Formula; Space group; System; Functional; Remark; Result; measured
KCNTe; Pbcm; -; HSE06@PBE; -; theoretical minimum direct band gap 3.664 eV; -
Zn3Cd3Se5Te; C2/m; -; r2SCAN; -; density of states N(E) averaged over approximately EF ± 0.4 eV 0.214 states/eV per atom; -
Nb3Ag; Pm-3n; -; HSEsol; -; incompressibility 188 GPa; -
HgCd3S3Te; R3m; -; PBEsol; -; "shear modulus (VRH average) 15.05 GPa; E_Hill 41.32 GPa; elastic stiffness constant C11 79.44 GPa; elastic stiffness constant C12 43.75 GPa; elastic stiffness constant C13 39.04 GPa; elastic stiffness constant C33 86.67 GPa"; -
Ba2ScO4; I4/mmm; -; SevenNet-l3i5 (machine-learned potential); -; atomic volume 17.2 A^3/atom; -
Ta3Cr2; I4/mmm; -; PBEsol+DMFT; -; "largest long-lived d-shell local moment in the paramagnetic state 0.314 μB; largest unscreened (instantaneous) d-shell local moment 1.891 μB; quasiparticle mass enhancement 1/Z 1.210"; -
Ta3CP; Cmcm; on the lattice of V3CP; PBEsol; -; density of states N(E) averaged over approximately EF ± 0.2 eV 0.388 states/eV per atom; -
Pu4BiP3; Pm-3m; -; PBEsol; -; "calculated density 10.90 g cm⁻³; mean nearest-neighbour distance 2.898 Å; a-axis length 5.796 Å; average distance from the P site to its 6 nearest neighbors 2.898 Å"; -
Fe5In; P4/mmm; -; PET-OMat-S (machine-learned potential); -; atomic volume 13.0 A^3/atom; -
KSbSe2; P4/mbm; -; SevenNet-0 (machine-learned potential); -; incompressibility 15 GPa; -
Cu2CdGeS2Te2; Ama2; +0.8% biaxial strain in the (100) plane; WC; -; density of states N(E) averaged over approximately EF ± 0.4 eV 0.154 states/eV per atom; -
C10H8Br2F2N2Ni; P-1; at 0.5 GPa; TPSS; -; theoretical minimum direct band gap 1.433 eV; -
Pt2Ni3Sn4; P3m1; -; r2SCAN+rVV10; -; formation energy from the elements -0.37 eV per atom; -
MgHgCdS3; P3m1; -; PET-OMAD-S+D3(BJ) (machine-learned potential); -; incompressibility 63 GPa; -
TiRuNi3In3; Amm2; -; HSE06; -; theoretical band gap 0.00 eV; -
KSrBi; P4/nmm; -; HSE06; -; atomic volume 46.3 A^3/atom; -
Tl3VO4; Imm2; -; r2SCANh; -; theoretical band gap 3.27 eV; -
Sc5MnPd4; P4/mmm; spins alternating (001) planes; MS0; -; density of states N(E) averaged over approximately EF ± 0.4 eV 0.725 states/eV per atom; -
Ti2Fe2In; P4/mbm; -; MACE-MPA-0 (machine-learned potential); -; atomic volume 14.9 A^3/atom; -
Ta5VCo10; Immm; +3% biaxial strain in the (001) plane; PBEsol; -; "distance from vanadium to the furthest atom in its first coordination sphere 2.527 Å; strain perpendicular to the (001) plane -3.249 %"; -
Bi3InTe6; R3m; -; r2SCAN+rVV10; doubtful: it includes the strain energy of another functional's geometry; formation energy from the elements -0.29 eV per atom; -
MgZn5S5Se; P3m1; -; SevenNet-l3i5 (machine-learned potential); -; atomic volume 21.3 A^3/atom; -
CoAgCu3; R3m; -1% biaxial strain in the (0001) plane; vdW-DF-C09; -; theoretical band gap 0.00 eV; -
Bi3S3O2; I4/mmm; at 2 GPa; GW (G0W0@HSE06); -; theoretical minimum direct band gap 0.879 eV; -
cubic TiS2; Fd-3m; -; MS2; doubtful: it includes the strain energy of another functional's geometry; formation energy from the elements -1.42 eV per atom; TiS2 (α, P-3m1): formation enthalpy = -97.3 kcal/mol (298 K)
hexagonal WC; -; -; LDA; -; "elastic stiffness constant C33 1032 GPa; elastic stiffness constant C44 336.6 GPa; Poisson's ratio (Voigt–Reuss–Hill average) 0.211; polycrystalline longitudinal sound velocity 7.240 km s⁻¹; shear sound speed (polycrystalline) 4.382 km s⁻¹; θD from the mean sound velocity 665.9 K"; C33 = 972 GPa (single crystal), C44 = 328 GPa (single crystal, ultrasonic pulse-echo), Poisson's ratio = 0.22 (298 K), longitudinal speed of sound = 7.18 km/s (ceramic, 98.5% dense, sound velocity measurement), transverse speed of sound = 4.3 km/s (ceramic, hot-pressed, 2.8 wt% W2C, about 1% porosity), Debye temperature = 493 K (hexagonal, calorimetric, computed per mole of metal atoms, not per mole of all atoms, low-temperature specific heat)
Mg2Pb5Se2Te5; R3m; -; B1WC; -; theoretical minimum direct band gap 1.213 eV; -
Mg2CuAlSe4; I-4; at 6 GPa; GLLB-SC; -; directionally averaged hole effective mass (harmonic mean) 0.652 m₀; -
B3 BeTe; -; +4.5% shear strain between [110] and [001]; PBEsol; -; "strain energy per atom 7.087 meV per atom; shearing stress 2.287 GPa"; -
Nb7Sn; I4/mmm; -1.2% biaxial strain in the (110) plane; MACE-MPA-0 (machine-learned potential); -; atomic volume 18.3 A^3/atom; -
C15H7Cl2N4O2; P21/c; at 2 GPa; r2SCAN+D3(BJ); -; "distance from oxygen to the furthest atom in its first coordination sphere 1.237 Å; ΔV/V0 -8.389 %"; -
Lu2SbBi; R-3m; -; PET-OMat-S (machine-learned potential); -; "elastic stiffness constant C44 42.89 GPa; Poisson's ratio (Voigt–Reuss–Hill average) 0.275; polycrystalline longitudinal sound velocity 3.136 km s⁻¹; shear sound speed (polycrystalline) 1.748 km s⁻¹; θD from the mean sound velocity 187.8 K"; -